Computed values

| formula | space group | system | theory | remark | result | observed |
|---|---|---|---|---|---|---|
| GeSb2Sc2Te7 | #164 | - | LDA | doubtful: the gap is so narrow that the bands may be inverted | average electron effective mass 0.73 m_e | - |
| Y2NbVO8 | I-4 | - | r²SCAN | - | κl,avg (300 K) 4.368 W/mK; κL perpendicular to c at room temperature 4.782 W/mK; c-axis lattice thermal conductivity at room temperature 3.538 W/mK; average lattice thermal conductivity of the isotopically pure crystal at room temperature 4.369 W/mK | - |
| intermetallic Mg6InSn | #123 | - | TPSS | - | volume 22.5 Å³/atom | - |
| intermetallic MnCoRhSn | #47 | - | MACE-MPA-0 (machine-learned potential) | - | volume 14.6 Å³/atom | - |
| vanadium indium tin carbide (V4InSnC2) | #187 | - | r2SCAN+SOC | - | N(E) within ~0.2 eV of EF 0.726 states/eV per atom | - |
| W3GeSi2 | P4/mmm | - | PBEsol | - | volume 14.3 Å³/atom | - |
| cubic BaFeO3 | Pm-3m | at 6 GPa | r2SCAN+SOC | - | magnetization M 0.79 μB/atom | BaFeO3 (cubic perovskite, Pm-3m) at ambient pressure: saturation moment per atom 0.7 μB (powder, in a saturating field, magnetisation) |
| yttrium palladium phosphide (YPdP) | #216 | - | RPA@r2SCAN | - | formation enthalpy -1.13 eV per atom | - |
| Ta2O5 | Cmmm | +5.4% shear strain between [100] and [010] | rev-vdW-DF2 | - | computed bandgap energy 2.32 eV | unstrained Ta2O5 (phase not stated): band gap 4.2 eV (300 K) |
| silver tetracyanoborate | #215 | -1% axial strain in the [001] direction | HISS | - | computed bandgap energy 6.69 eV | - |
| AuCdCuGeS3Te | #1 | P = 4 GPa | r²SCAN | without LO-TO splitting | highest optical phonon frequency at Γ 384 cm^-1 | - |
| La2GaSi2 | P4/mbm | - | PBEsol | without LO-TO splitting | highest optical phonon frequency at Γ 384 cm^-1 | - |
| CsRb2MgCl5 | Immm | on the lattice of CsRb2MgBr5 | LDA | - | computed lowest direct bandgap 3.937 eV | - |
| CFKO3Sr | #187 | - | PBEsol | without LO-TO splitting | highest optical phonon frequency at Γ 1429 cm^-1 | - |
| copper yttrium germanide (CuYGe) | #186 | - | PBEsol | doubtful | unit-cell edge length c 7.191 Å | a = 4.222, c = 7.331 Å (polycrystal, powder X-ray diffraction) |
| AlGaSSe2 | #9 | -4.5% biaxial strain parallel to (001), zero out-of-plane strain | r²SCAN | - | computed bandgap energy 2.67 eV | - |
| palladium platinum sulfide (PdPt3S4) | #69 | - | TM | doubtful: the gap is so narrow that the bands may be inverted | average electron effective mass 0.84 m_e | - |
| OS2Sr3 | #164 | - | evGW@r2SCAN | - | computed bandgap energy 4.44 eV | - |
| rubidium strontium osmium oxide (Rb2SrOsO6) | #225 | - | r²SCAN | doubtful | hole eff. mass (directional harmonic avg.) 2.974 m_e | - |
| indium gallium aluminum phosphide (InGa3Al3P7) | #160 | - | PBEsol | - | lowest zone-center optical phonon frequency (negative if imaginary) 41.74 cm^-1 | - |
| zirconium tin selenide (ZrSn3Se8) | #10 | - | HSE06+D3(BJ) | - | volume 24.5 Å³/atom | - |
| cadmium sulfide | #136 | - | r²SCAN | - | mean electronic dielectric constant ε∞ 5.163; long-wavelength refractive index n∞ averaged over polarisation directions 2.272 | CdS (P63mc): refractive index 2.5 (average index); CdS (wurtzite, P63mc): electronic permittivity 5.2 (298 K) |
| Pt2S4Se4TiZr | #12 | in the Hf2ZrTiS4Se4 lattice | HISS | - | computed lowest direct bandgap 1.548 eV | - |
| barium magnesium antimonide (BaMgSb) | #139 | - | HSE06 | - | lowest zone-center optical phonon frequency (negative if imaginary) 53.09 cm^-1 | - |